Calculated properties

w-AlN (biaxial ε_∥ = +1.5%, (0001) plane) was studied in PBEsol, where its incompressibility equals 184 GPa. Measurements on unstrained AlN (wurtzite, P63mc) find a bulk modulus of 202 GPa.
WIrGe2 [Fm-3m] was studied in PBEsol, where its incompressibility equals 232 GPa.
wurtzite CdTe was studied in LDA, where its incompressibility equals 45 GPa. When CdTe (zincblende, F-43m) is measured, the bulk modulus is 42.4 GPa.
Within MACE-MPA-0 (machine-learned potential), antiperovskite Na₃OI is found to have an incompressibility of 34 GPa.
C15 ZrV2 [Fd-3m] was studied in PBEsol, where its incompressibility equals 152 GPa. In the lab, it shows a bulk modulus of 135.1 GPa (resonant ultrasound spectroscopy).
hexagonal Rh1 Te1 [P6₃/mmc, No. 194] was studied in SevenNet-0 (machine-learned potential), where its incompressibility equals 121 GPa.
Within PBEsol, tetragonal Ca1 Ge2 Pd2 [I4/mmm, No. 139] is found to have an incompressibility of 99 GPa.
L12 Pd3Sn [Pm-3m] (on the lattice of Pd3Pb) was studied in PET-OMAD-S (machine-learned potential), where its incompressibility equals 122 GPa.